Calculated properties

| formula | symmetry | system | theory | remark | theoretical energy band gap [eV] | experiment |
|---|---|---|---|---|---|---|
| SrHf3O6 | P4/mmm | on the lattice of SrTi3O6 | PBEsol+U | - | 0.00 | - |
| orthorhombic tungsten diphosphide | - | uniaxial [010] strain of +2% | PBE | - | 0.00 | unstrained WP2 (Cmc21): band gap = 0 eV (a metal, no gap) |
| gallium(II) sulfide | #187 | using the GaSe cell parameters | PBE0 | - | 2.39 | unstrained GaS (β): band gap = 2.5 eV (indirect) |
| rutile zinc fluoride | #136 | - | HSE06 | - | 6.07 | band gap = 7.0 eV |
| CoPdGe2 | #4 | -2% (001) biaxial strain | vdW-DF-cx | - | 0.00 | - |
| Hg4S3Se | #156 | using the Cd4S3Se cell parameters | B3LYP | doubtful: the run may have ended in a false, metastable or unconverged electronic or spin state | 0.00 | - |
| CrVO4 | Pmn21 | on the lattice of CrNbO4 | PBEsol | - | 0.00 | unstrained CrVO4 (phase II): band gap = 2.6 eV |
| NaLiAl2O4 | C2221 | - | PBE | - | 4.20 | - |